Simulation summary

La2FeAlO6 (Fm-3m), under 7.5 GPa by HSE06 -> largest spin moment on one atom 0.944 μB
cesium manganese chloride (R-3m) by PBE (remark: not the ground state) -> largest spin moment on one atom 4.824 μB
BaMn4InO7 (Cmc21) by PBE+U -> largest spin moment on one atom 4.460 μB
Li2MgFeF7 (Ima2) by r²SCAN -> largest spin moment on one atom 4.310 μB
MnGeS2 (C2/m), on the lattice of MnSnS2 by PBE -> largest spin moment on one atom 4.310 μB
MgCo7O8 (P3m1), +1.5% uniaxial strain along [0001] by PBEsol+U (remark: not the ground state) -> largest spin moment on one atom 2.745 μB
LiMnAs (P4/nmm), under biaxial strain of +0.5% in the (001) plane by PBEsol -> largest spin moment on one atom 3.365 μB, energy relative to the unstrained cell 0.173 meV/atom, mean in-plane stress, positive in tension 0.520 GPa; vs experiment: LiMnAs (P4/nmm): ordered moment 3.72 μB (for Mn, at 1.6 K, by neutron diffraction, on a powder)
Sr2RuSnO6 (Fm-3m) by PBEsol (remark: doubtful) -> largest spin moment on one atom 1.364 μB